First-principles data

WMoS2Se2 [Pmm2], I_S (next to 1 Mo and 2 W), 1 in 8 | MS-PBEl | calculated widest gap near the Fermi level: 0.627 eV | calculated gap between filled and empty levels: 0.000 eV; vs experiment: WMoS2Se2 (alloy, P63/mmc): optical gap = 1.74 eV (nanostructure, UV-Vis absorbance)
Sr2PbO4-type Cd2SnO4, Pb_Sn, 1 in 4 | HISS | calculated widest gap near the Fermi level: 2.886 eV | calculated gap between filled and empty levels: 2.886 eV
Si [C2/m], Al_Si (site 1 of 4), 6.25% Al | GGA-PBEsol | calculated widest gap near the Fermi level: 0.251 eV | calculated gap between filled and empty levels: 0.000 eV; vs experiment: undoped Si (Fd-3m): band gap = 1.11 eV (298 K)
tetragonal SrTiO3 [I4/mcm] | HSE | calculated widest gap near the Fermi level: 3.456 eV | calculated gap between filled and empty levels: 3.456 eV; vs experiment: band gap = 3.26 eV (perovskite, single crystal, 3 K, optical absorption)
Cs2PbCl6 [P-3], O_i^×, 27-atom cell | HSE | calculated widest gap near the Fermi level: 2.886 eV | calculated gap between filled and empty levels: 2.246 eV
YF3 [P-3c1], Vac_F^× (next to 6 F and 3 Y), 24-atom cell | rSCAN | calculated widest gap near the Fermi level: 5.696 eV | calculated gap between filled and empty levels: 1.155 eV
Sc2C3N6 [C2/m], neutral N vacancy (site 2 of 3), 33-atom cell | HSE | calculated widest gap near the Fermi level: 2.676 eV | calculated gap between filled and empty levels: 0.000 eV
MgHg3Te4 [P-43m], Ag substituting for Hg, 1 in 12 | r²SCAN | calculated widest gap near the Fermi level: 0.406 eV | calculated gap between filled and empty levels: 0.000 eV
CrO2F2 [P2_1/c], vanadium atom occupying a Cr lattice site, 1 in 8 | DSH (remark: doubtful: this method may have relaxed the cell to another structure than the given one) | calculated widest gap near the Fermi level: 5.999 eV | calculated gap between filled and empty levels: 5.999 eV
InAs | HSE12 | calculated widest gap near the Fermi level: 0.637 eV | calculated gap between filled and empty levels: 0.637 eV; vs experiment: band gap = 0.36 eV (zincblende, 300 K, direct)
Zr3GeO8 [I-42m], Mg_Zr (8-fold site), 1 in 6 | GGA-PBEsol | calculated widest gap near the Fermi level: 3.921 eV | calculated gap between filled and empty levels: 0.000 eV
Cs2TaSI5 [I4mm] | rev-vdW-DF2 | calculated widest gap near the Fermi level: 0.881 eV | calculated gap between filled and empty levels: 0.881 eV
In2Ga5Sb7 [R3m] | HISS | calculated widest gap near the Fermi level: 0.518 eV | calculated gap between filled and empty levels: 0.518 eV
ScNbO4 [Pnc2], Mo_Nb, 1 in 4 | AM05 | calculated widest gap near the Fermi level: 2.338 eV | calculated gap between filled and empty levels: 0.088 eV; vs experiment: undoped ScNbO4 (monoclinic wolframite-type, P2/c): band gap = 4.8 eV (powder, UV-vis diffuse reflectance)
Pb4Sn2S5Se [Pm] | DFT-LDA (remark: doubtful: the k-points may have missed a band edge, or a crossing of bands) | calculated widest gap near the Fermi level: 0.308 eV
In2Al3BAs6 [Cm] | DFT-LDA | calculated widest gap near the Fermi level: 0.366 eV | calculated gap between filled and empty levels: 0.366 eV